Calculated properties

Task: estimate the DFT-PBE result for cubic CdGa2O4 [No. 227] (on the lattice of CdIn2O4).
Answer: computed bandgap energy 0.55 eV

Q: What does DFT-PBE give for Sr2MnCoO6 [P4/mmm] (-1.5% biaxial strain in the (110) plane, other dimensions held)?
A: The computed bandgap energy is 0.00 eV.

Q: What does SCAN give for tetragonal Fe [No. 139] (+6.75% shear strain between [100] and [001])?
A: The computed bandgap energy is 0.00 eV.
As measured, unstrained Fe (phase not stated) has a band gap of 0 eV (a metal, no gap).

Q: What does DFT-PBE give for tetragonal MnFePt6 [No. 123]?
A: The computed bandgap energy is 0.00 eV.

Q: What does PW91 give for 1H-CaAlSi (+1.5% biaxial strain in the (0001) plane)?
A: The computed bandgap energy is 0.00 eV.
When unstrained CaAlSi (P-6m2) is measured, the band gap is 0 eV (a metal, no gap).

Task: estimate the DFT-PBEsol result for an ultrathin sheet of MoNbS4.
Answer: computed bandgap energy 0.00 eV

Q: What does PBEsol+D3 give for trigonal In4TeSe2S [No. 156] (-2.4% uniaxial strain along [1-100]) (remark: doubtful: the gap is so narrow that the bands may be crossed or inverted)?
A: The computed bandgap energy is 0.07 eV.

Task: estimate the RPBE+SOC result for CaBe2Ge2-type SrPt2As2 (+1.5% uniaxial strain along [100]).
Answer: computed bandgap energy 0.00 eV
Measurements on unstrained SrPt2As2 (CaBe2Ge2 type, P4/nmm) find a band gap of 0 eV (a metal, no gap).

Q: What does GW (G0W0@PBE) give for anatase TiO2 [No. 141] (+2.4% biaxial strain in the (001) plane)?
A: The computed bandgap energy is 3.27 eV.
As measured, unstrained TiO2 (anatase, I41/amd) has a band gap of 3.2 eV (bulk).

Task: estimate the r2SCAN+rVV10 result for orthorhombic Hf2ZrTiO8 [No. 65].
Answer: computed bandgap energy 3.04 eV

Q: What does DFT-PBEsol give for tetragonal MgCdS2 [No. 123] (remark: doubtful: the gap is so narrow that the bands may be crossed or inverted)?
A: The computed bandgap energy is 0.08 eV.

Task: estimate the GW (G0W0@PBE) result for thortveitite (Sc2Si2O7) [No. 12].
Answer: computed bandgap energy 7.18 eV

Q: What does DFT-r2SCAN give for hexagonal KZnP [No. 194]?
A: The computed bandgap energy is 1.38 eV.

Q: What does DFT (LDA) give for wurtzite InP?
A: The computed bandgap energy is 0.66 eV.
Experiment gives InP (P63mc) a band gap of 1.42 eV (nanostructure, 300 K, photoluminescence).

Task: estimate the HSE06@PBE result for zincblende CdSe [No. 216].
Answer: computed bandgap energy 1.37 eV
Measurements on CdSe (F-43m) find a band gap of 1.7 eV (zincblende, 300 K).

Task: estimate the HSE06@PBE result for orthorhombic GeSiO4 [No. 46] (on the lattice of SnSiO4).
Answer: computed bandgap energy 4.68 eV

Q: What does HSE06@PBE give for 3R-WSe2?
A: The computed bandgap energy is 1.42 eV.
When WSe2 (2H) is measured, the band gap is 1.2 eV (indirect, bulk).

Q: What does WC give for tetragonal PbSi9 [No. 82] (+1.8% shear strain between [110] and [001])?
A: The computed bandgap energy is 0.33 eV.

Task: estimate the PBE0@PBE result for trigonal In2Ga2Se3Te [No. 156] (-1.6% biaxial strain in the (0001) plane).
Answer: computed bandgap energy 1.91 eV

Task: estimate the HSE06@PBE result for ZrGeSi2O8 [C2] (-3% biaxial strain in the (100) plane).
Answer: computed bandgap energy 6.30 eV

Q: What does PBEsol0 give for trigonal CaZn2P2 [No. 164] (-2% biaxial strain in the (0001) plane)?
A: The computed bandgap energy is 2.11 eV.

Q: What does DFT-HSE06 give for rhombohedral MgCdSSe [No. 160]?
A: The computed bandgap energy is 1.69 eV.

Q: What does GW (G0W0@PBE) give for stishovite (SiO2) [No. 136] (at 4 GPa)?
A: The computed bandgap energy is 8.11 eV.
Experiment gives SiO2 (P42/mnm) at ambient pressure an optical gap of 8.75 eV (single crystal, 290 K, optical absorption threshold).

Q: What does DFT-PBE give for orthorhombic Hg4PbSiP4 [No. 38]?
A: The computed bandgap energy is 0.00 eV.